Computed values

Crystal, Symmetry, Case, Functional, Result, experimental value
Pt3Zr2S3Se7, P3m1, -, r2SCAN+D3(BJ), unit-cell edge length a 3.697 Å; lattice parameter c 27.73 Å, -
Ge4Si3C, P3m1, "Mn on the Si site (site 1 of 3), 8.33% Mn doping", PBEsol, unit-cell edge length a 3.696 Å; lattice parameter c 12.70 Å; average bond length at the dopant site (4 nearest neighbors) 2.358 Å; ΔV_atom/V_atom -0.762 %, -
CeB2C2, P4/mbm, -, PBE, unit-cell edge length a 5.376 Å; lattice parameter c 3.768 Å; mass density 5.664 g cm⁻³; average nearest-neighbor distance 1.777 Å; mean bond length at the Ce site for 16-fold coordination 2.785 Å, "a = 5.395, c = 3.865 Å (tetragonal, 300 K, neutron powder diffraction)"
Al6Ag, C2/m, "Pb on the Al site (next to 2 Ag and 10 Al), 8.33% Pb doping", PBEsol, unit-cell edge length a 9.020 Å; unit-cell edge length b 4.386 Å; lattice parameter c 6.358 Å; average bond length at the dopant site (12 nearest neighbors) 3.105 Å; ΔV_atom/V_atom 8.454 %, -
orthorhombic cadmium stannate, -, -, PBE, unit-cell edge length a 5.632 Å; unit-cell edge length b 10.10 Å; lattice parameter c 3.233 Å; mass density 7.356 g cm⁻³; average nearest-neighbor distance 2.152 Å; minimum distance between any two atoms 2.078 Å, "a = 5.546, b = 9.888, c = 3.193 Å (diffraction, on the paper's own axes)"
ordered Zr0.5Ti0.5N, P-6m2, -, PBEsol, unit-cell edge length a 3.046 Å; lattice parameter c 5.252 Å, -
ordered Ga0.4Al0.6P, Cm, "Si on the Ga site, 1 of 6 replaced", PBEsol, unit-cell edge length a 6.693 Å; unit-cell edge length b 19.16 Å; lattice parameter c 3.857 Å; average bond length at the dopant site (4 nearest neighbors) 2.278 Å; ΔV_atom/V_atom -1.055 %, -
AlNi6Sb, Pmm2, -, PBEsol, unit-cell edge length a 4.125 Å; unit-cell edge length b 5.162 Å; lattice parameter c 4.386 Å; mass density 8.905 g cm⁻³; average nearest-neighbor distance 2.502 Å; mean bond length at the Sb site for 12-fold coordination 2.570 Å, -
SnSe2O6, P21/c, "N on the O site (site 2 of 3), 8.33% N doping", PBEsol, unit-cell edge length a 4.780 Å; unit-cell edge length b 8.661 Å; lattice parameter c 6.986 Å; mean distance between the dopant and the closest atom 1.795 Å; ΔV_atom/V_atom -0.195 %, -
ordered Hf0.5Zr0.5O2, P21/m, "Y on the Hf site, 1 of 4 replaced", PBEsol, unit-cell edge length a 5.147 Å; unit-cell edge length b 3.598 Å; lattice parameter c 7.249 Å; average bond length at the dopant site (4 nearest neighbors) 2.219 Å; ΔV_atom/V_atom 2.231 %, -
ordered BaZr0.5Ti0.5O3, P4mm, "N on the O site (next to 1 Ti), 1 of 24 replaced", PBEsol, unit-cell edge length a 5.740 Å; lattice parameter c 4.161 Å; mean distance between the dopant and the closest atom 1.902 Å; ΔV_atom/V_atom 0.172 %, -
GeSi2, P1, -, PBE, unit-cell edge length a 3.928 Å; unit-cell edge length b 6.811 Å; lattice parameter c 10.38 Å, -